With DFT (PBEsol), we obtain for Al5BN6 [R3] a lattice constant a of 5.246 Å and a lattice constant c of 14.54 Å.

Calculations on the neutral Ag self-interstitial (Ag(i)) in rock-salt silver(I) bromide [Fm-3m] (32-atom cell) with DFT (r2SCAN) yield a calculated widest gap near the Fermi level of 0.947 eV and a calculated gap between filled and empty levels of 0.000 eV. In the lab, undoped AgBr (Fm-3m) shows a band gap of 2.5 eV (powder, UV-vis diffuse reflectance).

Calculations on an orthorhombic Ta2W(010) slab [Fmmm] (4.6 Å film) with DFT (PBEsol) yield a mean distance to the nearest neighbour of 2.680 Å, a distance between the film's outermost nuclei of 2.224 Å and a shortest distance between two atoms of 2.550 Å.

Calculations on C substituting for N in zinc-blende GaN [F-43m] (1 in 16) with SevenNet-l3i5 (machine-learned potential) yield a substitution energy of 2.64 eV.

Calculations on orthorhombic ordered Hf0.25Ti0.75N [Cmmm] with DFT (r2SCAN) yield a lattice constant a of 6.102 Å, a lattice constant b of 8.631 Å and a lattice constant c of 3.059 Å.

Calculations on a Zn-on-Ga substitution (Zn(Ga)) (next to 2 As and 2 P) in orthorhombic ordered GaP0.75As0.25 [Amm2] (1 in 16) with DFT (PBEsol) yield a calculated widest gap near the Fermi level of 1.076 eV and a calculated gap between filled and empty levels of 0.000 eV. In experiments on GaP0.75As0.25 (alloy, F-43m), the band gap is 2.12 eV (300 K, indirect, single-crystal epitaxial film, optical measurement).

With WC, we obtain for a rhombohedral RuNi(11-20) slab [R-3m] (7.9 Å film) a calculated band gap of 0.00 eV.

With DFT (PBE), we obtain for a rhombohedral ZrMgN2(11-20) slab [R-3m] (9.7 Å film) a mean distance to the nearest neighbour of 2.111 Å, a distance between the film's outermost nuclei of 7.885 Å and a shortest distance between two atoms of 2.073 Å.